[WC] orthorhombic strontium oxide SrO2 [Cmcm]: theoretical band gap = 2.6 eV
[PBEsol] monoclinic cesium actinium lanthanum sulfide Cs2AcLaS4 [P2/m]: theoretical band gap = 2.4 eV
[DD-r2SCANH] MgH4O2I2 [C2/m]: theoretical band gap = 6.4 eV
[BEEF-vdW] TeO2 [C2], at 6 GPa: theoretical band gap = 2.9 eV; vs measured: TeO2 (α, P41212) at ambient pressure: optical gap = 3.75 eV
[HSE06] AlN [R3m], +1.6% uniaxial strain along [0001]: theoretical band gap = 5.1 eV; vs measured: unstrained AlN (wurtzite, P63mc): band gap = 6.2 eV (300 K, direct)
[HSE12s] KScC2O6 [R-3]: theoretical band gap = 6.3 eV
[M05] YCuS2 [P2/m]: theoretical band gap = 3.0 eV
[HSE06] CaSnO3 [C2/m]: theoretical band gap = 4.0 eV; vs measured: CaSnO3 (perovskite, Pnma): optical gap = 4.44 eV
[B3LYP] trigonal Ga2BP3 [P3m1], uniaxial strain ∥ [0001]: -2.4%: theoretical band gap = 2.1 eV
[HSE06] monoclinic intermetallic VAu [P2/m]: theoretical band gap = 0.0 eV
[LDA] cubic antiperovskite Ca3GeO, uniaxial strain ∥ [001]: +1.5%: theoretical band gap = 0.0 eV; vs measured: Ca3GeO (Imma): optical gap = 0.8 eV (from a Tauc plot for a direct gap, at room temperature, by diffuse reflectance, on a pressed powder)
[r2SCAN] tetragonal barium zinc titanium selenide BaZnTiSe4 [P4/nbm]: theoretical band gap = 2.0 eV
[PBEsol] monoclinic barium silver gold antimonide Ba2AgAuSb2 [Pc], uniaxial strain ∥ [100]: -0.5%: theoretical band gap = 0.0 eV
[HSE06] tetragonal Sr2Mn2OTe2F2 [I4/mmm]: theoretical band gap = 2.4 eV
[HSE06+D3(BJ)] Hf2PtS4Se2 [C2/m]: theoretical band gap = 0.9 eV
[PBEsol] hexagonal titanium tungsten nitride Ti2W3N5 [P-6m2]: theoretical band gap = 0.0 eV
[PBEsol+D3(BJ)] rhombohedral MgLu2GeO6 [R3], (0001) biaxial strain, ε = -2.4%: theoretical band gap = 4.3 eV
[HSE06] hexagonal strontium antimonide SrSb [P63/mmc]: theoretical band gap = 0.0 eV
[r2SCAN+rVV10] Hf2TiSnS4Se4 [C2/m]: theoretical band gap = 0.0 eV
[optB88-vdW] RuRhZnSn [F-43m]: theoretical band gap = 0.0 eV
[CAM-B3LYP] tetragonal lithium yttrium fluoride LiYF4 [P4/mmm]: theoretical band gap = 12.5 eV; vs measured: LiYF4 (I41/a): band gap = 10.48 eV
[r2SCAN+rVV10] tetragonal lithium silver aluminum selenide LiAgAl2Se4 [I-42m]: theoretical band gap = 2.1 eV
[r2SCAN+SOC] CrB-type NbB [Cmcm], +3% biaxial strain in the (010) plane: theoretical band gap = 0.0 eV; vs measured: unstrained NbB (B_f, Cmcm): band gap = 0 eV (a metal, no gap)
[WC] CdTiO3 [Cmc21], on the lattice of ZnTiO3: theoretical band gap = 2.3 eV; vs measured: unstrained CdTiO3 (Pnma): band gap = 2.8 eV (powder, diffuse reflectance)
[HISS+SOC] tetragonal Cs2CdCl3I [I4mm]: theoretical band gap = 3.9 eV
[PBEsol] Ir2PtCu2Al3 [Cmm2]: theoretical band gap = 0.0 eV
[MS-B86bl] cubic intermetallic Ga3Sn [Pm-3m]: theoretical band gap = 0.0 eV
[HSE06] W2Ta3 [C2/m], on the lattice of Nb2Ta3: theoretical band gap = 0.0 eV
[r2SCAN] trigonal magnesium zinc oxide Mg5ZnO6 [P-3m1]: theoretical band gap = 4.3 eV
[HSE06] LaHS2 [P21/m]: theoretical band gap = 3.4 eV
[r2SCAN] monoclinic gold thallium iodide AuTlI4 [C2/m]: theoretical band gap = 0.5 eV
[HSE06] cubic intermetallic Nb2TiMo [Fm-3m], keeping the Nb2WMo lattice: theoretical band gap = 0.0 eV